Simulation summary

With DFT (r2SCAN), we obtain for yttrium palladium germanide (YPd₂Ge₂) in P4/nmm a volume per atom of 18 Å³/atom.
Calculations on MoO₆SbSr in P3̄1c with r2SCAN+U yield a volume per atom of 14 Å³/atom.
With DFT (r2SCAN), we obtain for NbMn4In in F-43m a volume per atom of 15 Å³/atom.
Calculations on rubidium gadolinium mercury telluride (RbGdHgTe₃) in Cmcm with r2SCAN+rVV10 yield a volume per atom of 35 Å³/atom.
With DFT (r2SCAN), we obtain for AgCu4(AsO4)3 in C2/c a volume per atom of 12 Å³/atom. When it is measured, the volume is 12.17 Å³/atom (diffraction).
Calculations on potassium thallium gallium iodide (K₂TlGa₃I₆) in C2/m with r2SCAN+rVV10 yield a volume per atom of 39 Å³/atom.
With r2SCAN+rVV10, we obtain for Ba₂SiTe₅ in Cm a volume per atom of 39 Å³/atom.
With r2SCAN+U, we obtain for thallium uranium bromide (Tl₅U₂Br₁₂) in C2/m a volume per atom of 41 Å³/atom.